DFT results

We ran AM05 on Ga2InN2Sb [Cm] and found that its calculated VBM–CBM gap is 0.0 eV. When half-Heusler RhSnTa is calculated with N12, the calculated VBM–CBM gap is 1.1 eV. When BLaS3 [C2/m] is calculated with evGW0@r²SCAN, the calculated VBM–CBM gap is 3.7 eV. In the lab, BLaS3 (Pna21) shows a band gap of 3.18 eV. When BiBrTe [P3m1] is calculated with LDA, the calculated VBM–CBM gap is 0.9 eV. In the lab, BiBrTe (P3m1) shows a band gap of 0.47 eV (295 K, indirect, absorption edge). We ran SG4 on tetragonal scheelite BiO4V (+2% biaxial strain in (001), no Poisson relaxation) and found that its calculated VBM–CBM gap is 2.2 eV. We ran MS2 on SrCo2Pb2 [I4/mmm] (on the lattice of SrCo2Sn2) and found that its calculated VBM–CBM gap is 0.0 eV. We ran DD-r²SCANH on AuC2Rb [P4/mmm] and found that its calculated VBM–CBM gap is 3.9 eV. When ferroelectric LiNbO3 ((11-20) biaxial strain, ε = -1%) is calculated with r2SCAN, the calculated VBM–CBM gap is 4.0 eV. In experiments on unstrained LiNbO3 (R3c), the band gap is 4.0 eV (approximate value).